[RPBE] rock-salt TiN (space group Fm-3m), (001) surface, 10.6 Å film: calculated band-gap energy = 0.00 eV [measured: bulk TiN (rock-salt (B1), Fm-3m): band gap = 0 eV (a metal, no gap)]
[HSE06@PBE] rutile ZnF2 (space group P4_2/mnm), (110) surface, 6.7 Å slab: calculated band-gap energy = 5.83 eV [measured: bulk ZnF2 (P42/mnm): band gap = 7.0 eV]
[HSE03] PbGeO3 (space group Cm): calculated band-gap energy = 0.47 eV [measured: PbGeO3 (phase not stated): optical gap = 3.94 eV (powder, nanostructure, flower-like microstructures of nanorods 100-300 nm wide, optical absorption edge)]
[DFT-LDA] NiS (space group Fm-3m), (110) surface, 13.2 Å slab: calculated band-gap energy = 0.00 eV [measured: bulk NiS (hexagonal NiAs-type, low-temperature phase, P63/mmc): band gap = 0.15 eV (single crystal, optical reflectivity)]
[GGA-PBEsol] TaPbS2 (space group P6_3/mmc): calculated band-gap energy = 0.00 eV [measured: band gap = 0 eV (a metal, no gap)]
[GGA-PBE] Ti2MnCo (space group P4/mmm): calculated band-gap energy = 0.00 eV
[RPBE] Ga2AlAs3 (space group Imm2), (100) surface, 10.2 Å slab: calculated band-gap energy = 0.90 eV
[PW91] HfZrTi2O8 (space group Pmmm): calculated band-gap energy = 1.90 eV
[GGA-PBE] Pd2Au3, (100) surface slab, film thickness ~8 Å, {211}-oriented with respect to the parent cubic axes, Ag in place of the outermost Pd: calculated band-gap energy = 0.00 eV
[PBE0@PBE] beta-Si3N4, (0001) surface, 7.3 Å slab: calculated band-gap energy = 4.09 eV [measured: bulk Si3N4 (amorphous): band gap = 5.0 eV (approximate value)]
[PBE0@PBE] CaZnF4 (space group Cmmm): calculated band-gap energy = 8.38 eV
[DFT-LDA] SrCu4As2 (space group R-3m), (10-10) surface, 4.9 Å slab: calculated band-gap energy = 0.00 eV
[GGA-PBE] FeSe2 (space group Pa-3), (001) surface, 5.7 Å film (remark: doubtful): calculated band-gap energy = 0.16 eV [measured: bulk FeSe2 (Pnnm): band gap = 0.9 eV]
[GGA-PBEsol] PtSn2, (111) surface slab, ≈11 Å thick, Sn → Ru substitution at the outermost Sn sites: calculated band-gap energy = 0.00 eV
[HSE06@PBE] GeTe (space group Ibam), sheet, 2 layers (remark: doubtful: the step to a band edge, which was taken from another method's bands, may not hold here): calculated band-gap energy = 0.46 eV [measured: bulk GeTe (amorphous): optical gap = 0.7 eV (amorphous)]
[HSE06 hybrid DFT] ScAg2, (100) surface slab, ≈7 Å thick, Ag → Hg substitution at the outermost Ag sites: calculated band-gap energy = 0.00 eV
[HSE06@PBE] NaAgClBr (space group R3m), (11-20) surface, 4.1 Å slab: calculated band-gap energy = 3.99 eV
[RPBE] PdIr (space group R-3m), (10-11) surface, 7.1 Å film: calculated band-gap energy = 0.00 eV
[HSE06 hybrid DFT] MoO2, isolated sheet: calculated band-gap energy = 1.60 eV
[PBE+D3(BJ)] SnGeO4 (space group P-421m), (100) surface, 4.7 Å film: calculated band-gap energy = 2.44 eV
[r2SCAN meta-GGA] ordered Si1.5Sn0.5C (space group P321): calculated band-gap energy = 1.12 eV
[HSEsol] ordered AlAs0.25P0.75 (space group P-43m): calculated band-gap energy = 1.90 eV
[DFT-LDA] MoSSe (space group Cm), sheet, 3 layers: calculated band-gap energy = 0.92 eV [measured: MoSSe (Janus 1H monolayer, P3m1): optical gap = 1.75 eV (monolayer, 77 K, photoluminescence)]
[rev-vdW-DF2] Mo2S3Se (space group Cm), sheet, 2 layers: calculated band-gap energy = 1.02 eV [measured: Mo2S3Se (alloy, P63/mmc): optical gap = 1.79 eV (1 layer, photoluminescence)]
[PBE+D3(BJ)] Bi2Te3 (space group R-3m), sheet, 2 layers: calculated band-gap energy = 0.57 eV [measured: Bi2Te3 (rhombohedral tetradymite, R-3m): band gap = 0.14 eV (film, 10 layers, 300 K, ARPES)]
[GGA-PBEsol] rock-salt RbH (space group Fm-3m): calculated band-gap energy = 2.70 eV [measured: optical gap = 4.91 eV (at an unstated temperature, by optical transmission)]
[HSEsol] ZnScGaO4 (space group Imma): calculated band-gap energy = 4.16 eV
[r2SCAN+D3(BJ)] NaScZn4N4 (space group P2/m), (100) surface, 5.8 Å slab: calculated band-gap energy = 1.07 eV
[GGA-PBEsol] Nb5CN4 (space group I4/m): calculated band-gap energy = 0.00 eV
[r2SCAN meta-GGA] zinc-blende AlP (space group F-43m): calculated band-gap energy = 1.96 eV [measured: band gap = 2.42 eV (zincblende, 300 K, indirect)]
[HSE06@PBE] AlInO3 (space group P6_3/mmc), (10-10) surface, 5.7 Å slab: calculated band-gap energy = 3.16 eV
[HSE06 hybrid DFT] WMoTeS3 (space group P3m1): calculated band-gap energy = 0.89 eV